Computed values

In experiments on CrB (Cmcm), the work function is 3.03 eV (298 K). When a (001) slab of orthorhombic CrB (10.1 Å slab) is calculated with DFT-PBEsol, the WF is 4.81 eV.

We ran DFT-r2SCAN on the neutral Pt$_{Zr}$ defect in PtZrSi [Pnma] (24-atom supercell) and found that its mean outward relaxation of the nearest neighbours around the defect is -0.013 Å and its maximum host-atom displacement Δr$_{max}$ is 0.078 Å.

We ran r²SCAN+rVV10 on a 2D slab of ordered W$_{0.5}$Mo$_{0.5}$STe [Cm] (1L nanosheet) and found that its IP is 5.26 eV.

When a (110) slab of Al$_{2}$NiCo [P4/mmm] (9.9 Å slab) is calculated with DFT (LDA), the density of states N(E) averaged over approximately E$_{F}$ ± 0.2 eV is 0.556 states/eV per atom.

We ran WC on the neutral V$_{W}$ defect in WTaTe$_{4}$ [P-6m2] (24-atom supercell) and found that its density of states N(E) averaged over approximately E$_{F}$ ± 0.4 eV is 0.691 states/eV per atom.

We ran DFT (LDA) on NiCo$_{2}$Fe [P4/mmm] and found that its density of states N(E) averaged over approximately E$_{F}$ ± 0.4 eV is 0.999 states/eV per atom, its spin polarization ratio near the Fermi energy is -41.68 % and its largest on-site spin moment is 2.555 μB.

When a 2D slab of ordered MoS$_{1.5}$Te$_{0.5}$ is calculated with DFT-HSE06, the E$_{vac}$ − E$_{CBM}$ is 3.94 eV.

When a neutral O vacancy (site 1 of 4) in Sn3GeO8 [Pmmm] (24-atom cell, from the pure elements) is calculated with SevenNet-0+D3(BJ) (machine-learned potential), the formation energy E$_{f}$ is 3.94 eV.

We ran PET-OMat-S+D3(BJ) (machine-learned potential) on In$_{3}$P$_{2}$Sb [P3m1] and found that its atomic volume is 28.5 A^3/atom.

Measurements on FeCo (phase not stated) find a saturation moment per atom of 2.4 μB (293 K). When FeCo [P2$_{1}$/m] is calculated with DFT-PBEsol, the net magnetization is 2.20 μB/atom.

Experiment gives undoped TaYO4 (phase not stated) an optical gap of 5.0 eV (luminescence excitation spectrum). When the La$_{Y}$ defect in TaYO$_{4}$ [P2$_{1}$] (sublattice concentration 1/4) is calculated with HSE03, the calculated widest gap in the density of states around E$_{F}$ is 4.168 eV and the calculated highest occupied to lowest unoccupied eigenvalue gap is 4.168 eV.

When a (10-11) slab of hcp Y (10.9 Å slab) is calculated with DFT-PBEsol, the density of states N(E) averaged over approximately E$_{F}$ ± 0.2 eV is 2.135 states/eV per atom.

We ran DFT-r2SCAN on a (110) slab of ordered Sn$_{0.5}$Si$_{0.5}$O$_{2}$ [C222$_{1}$] (10.2 Å slab) and found that its surface energy is 0.55 J/m².

We ran r²SCAN+D3(BJ)-ATM on the neutral V$_{Zn}$ defect in ordered Zn$_{0.5}$Cd$_{0.5}$TiO$_{3}$ [R3] (40-atom simulation cell, with respect to the elemental phases) (remark: doubtful: it includes the strain energy of another functional's geometry) and found that its formation energy E$_{f}$ is 6.54 eV.

We ran DFT-PBE on Na8CdSb3 [Cm] (close pair) (remark: doubtful: it includes the strain energy of another functional's geometry) and found that its pair interaction energy E$_{int}$ (negative values indicate attraction) is -0.401 eV.

In experiments on bulk VSi2 (P6222), the band gap is 0 eV (a metal, no gap). We ran DFT (LDA) on the (0001) surface of C40 VSi2 [P6422] (6.4 Å film) and found that its calculated E$_{gap}$ is 0.00 eV.

When Bi$_{2}$SbGaTe$_{6}$ [Cm] is calculated with DFT (LDA) (remark: doubtful), the density of states N(E) averaged over approximately E$_{F}$ ± 0.2 eV is 0.150 states/eV per atom.

When a 2D slab of ordered CuSe$_{0.5}$Te$_{0.5}$ [Pmm2] (1L nanosheet) is calculated with PBE+D3(BJ), the cleavage energy E$_{cl}$ is 0.60 J/m².

We ran DFT-r2SCAN on the Zn$_{Sn}$ defect in A15 SnNb$_{3}$ [Pm-3n] (doped with 25% zinc) and found that its lattice parameter a is 5.266 Å, its mean distance between the dopant and its 12 nearest neighbours is 2.869 Å and its atomic volume change ΔΩ/Ω$_{0}$ is -2.056 %.

When Ca4InAuN2 [Amm2] is calculated with DFT-HSE06, the calculated E$_{gap}$ is 0.00 eV.

We ran DFT-PBEsol on CuNiY$_{2}$Mg [Cmmm] and found that its atomic volume is 20.1 A^3/atom.

We ran DFT-PBEsol on In substituting for Sn in kesterite Cu2ZnSnSe4 [I-4] (1 in 4) and found that its substitutional energy is -0.32 eV.

We ran SCAN on GaZn$_{3}$BN$_{4}$ [Cc] and found that its directional harmonic mean hole mass ⟨1/m$_{h}$*⟩⁻¹ is 0.953 m_e.

When the (010) surface of TaNb5P6 [Imm2] (15.1 Å film) is calculated with DFT-r2SCAN, the WF is 4.69 eV.

When Cd3Al2SnO8 [Cm] is calculated with DFT-PBE, the electron effective mass is 0.21 m_e.

Experimentally, bulk ZrO2 (monoclinic, P21/c) has a smallest direct gap of 5.3 eV (electron energy loss spectroscopy). We ran HSE06@PBE on a (100) slab of anatase-type ZrO$_{2}$ (4.0 Å slab) and found that its calculated E$_{g}$^dir is 6.004 eV.

When Ni substituting for Li (site 1 of 2) in Li2TaNbO6 [R3] (1 in 8) is calculated with DFT-r2SCAN, the lattice parameter a is 5.137 Å, the c lattice constant is 13.89 Å, the mean distance between the dopant and its 6 nearest neighbours is 2.097 Å and the atomic volume change ΔΩ/Ω$_{0}$ is 0.501 %.

When a (110) slab of ScYN$_{2}$ [P4/mmm] (11.7 Å slab) is calculated with DFT-PBE (remark: doubtful: so small a gap may close between the k-points), the calculated E$_{gap}$ is 0.02 eV.

When a sheet of AgSbBr4 [P2/m] (1 layer) is calculated with PBE+D3(BJ), the cleavage energy E$_{cl}$ is 0.22 J/m².

When a (100) slab of Al$_{4}$CuPt [I422] (6.1 Å slab) is calculated with DFT-PBEsol, the WF is 4.39 eV.

We ran PET-OMat-S (machine-learned potential) on Rh2CoNiTi4 [P4/mmm] and found that its atomic volume is 14.3 A^3/atom.

When In$_{6}$Au$_{3}$Cu$_{2}$Co [P2/m] is calculated with DFT-PBE, the density of states N(E) averaged over approximately E$_{F}$ ± 0.4 eV is 0.433 states/eV per atom and the enthalpy of mixing ΔH$_{mix}$ from the Cmmm end members CoAuIn$_{2}$ and CuAuIn$_{2}$ is -14.93 meV per atom.